Computed values

Compound & Symmetry & System & Functional & Remark & Result & experiment \\
\hline
Mn2Pd3CuIn2 & #160 & - & r²SCAN & - & density 9.42 g/cm³; energy above competing phases 33 meV/atom; cohesive energy 3.86 eV/atom; states at Fermi level 0.33 per eV per atom & - \\
DyMn6Sn6 & P6/mmm & - & r²SCAN & 4f moments left out; the magnetic order is undecided & net moment 0.0 μB/atom & saturation moment per atom 0.2385 μB (4.2 K, high-field free-powder magnetisation) \\
Na3Sc2IrO6 & #12 & - & r²SCAN & - & bulk modulus 119 GPa & - \\
LaGe & #62 & no spin & r2SCAN+rVV10 & - & density 6.59 g/cm³; cohesive energy 5.08 eV/atom; states at Fermi level 0.785 per eV per atom & - \\